{"formula": "Zr2S3Se", "case": "two-dimensional structure, lattice fixed to that of Sn2S3Se", "xc": "HSE06@PBE", "calculated smallest direct gap [eV]": 1.831}
{"formula": "PTO", "sg": "R3m", "case": "-2% strain applied along the [0001] axis", "xc": "DFT-PBEsol", "calculated smallest direct gap [eV]": 2.085}
{"formula": "HfZr2TiO8", "sg": "C222", "xc": "AM05", "calculated smallest direct gap [eV]": 3.067}
{"formula": "BaSrHf2O6", "sg": "Amm2", "case": "biaxially strained by +2% in the (001) plane, cell otherwise fixed", "xc": "WC", "calculated smallest direct gap [eV]": 3.666}
{"formula": "1T-hafnium disulfide", "sg": "P-3m1", "case": "+2% strain applied along the [11-20] axis", "xc": "HSE06@PBE", "calculated smallest direct gap [eV]": 2.763}
{"formula": "ilmenite-type lithium tantalate", "xc": "HSE06@PBE", "calculated smallest direct gap [eV]": 6.267, "measured": "LiTaO3 (R3c): smallest direct gap = 4.9 eV (298 K)"}
{"formula": "ZrSn2PtSe8", "sg": "C2/m", "case": "sheared by +3% between the [001] and [010] axes", "xc": "PBE0", "calculated smallest direct gap [eV]": 1.401}
{"formula": "indium monotelluride", "case": "two-dimensional structure", "xc": "PBEsol+D3(BJ)+SOC", "calculated smallest direct gap [eV]": 1.514}
{"formula": "Bi2PbTiO6", "sg": "Pmm2", "xc": "SCAN", "calculated smallest direct gap [eV]": 1.771}
{"formula": "Y2ScAlO6", "sg": "P4/mmm", "xc": "DFT-PBEsol", "calculated smallest direct gap [eV]": 2.309}
{"formula": "Sn5MgO6", "sg": "P4mm", "case": "2 GPa", "xc": "r²SCAN+D3(BJ)", "calculated smallest direct gap [eV]": 1.642}
{"formula": "SnSSe", "sg": "Cc", "xc": "hybrid DFT (HSE06)", "calculated smallest direct gap [eV]": 2.004}
{"formula": "silica", "sg": "P6222", "case": "+1% strain applied along the [0001] axis", "xc": "PBE+D3(BJ)", "calculated smallest direct gap [eV]": 5.888, "measured": "unstrained SiO2 (P42/mnm): optical gap = 8.75 eV (single crystal, 290 K, optical absorption threshold)"}
{"formula": "BSbO4", "sg": "P6422", "xc": "HSEsol", "calculated smallest direct gap [eV]": 3.858}
{"formula": "Al2SbBr", "sg": "Cm", "xc": "HSE06@PBE", "calculated smallest direct gap [eV]": 0.740}
{"formula": "YGaInN3", "sg": "P3m1", "case": "lattice fixed to that of YScInN3", "xc": "hybrid DFT (HSE06)", "calculated smallest direct gap [eV]": 2.159}